DFT results

crystal & space group & system & method & result & experimental value \\
\hline
C9H8BrNO2 & P-1, #2 & at a pressure of 8 GPa & r2SCAN+D4 & cell volume per atom 7.9 Å³/atom & C9H8BrNO2 (P-1) at ambient pressure: volume = 11.08 Å³/atom (296 K, diffraction) \\
trimagnesium diarsenide & C2/m, #12 & - & DFT-HSE06 & average first-shell bond length around the As site 2.731 Å & - \\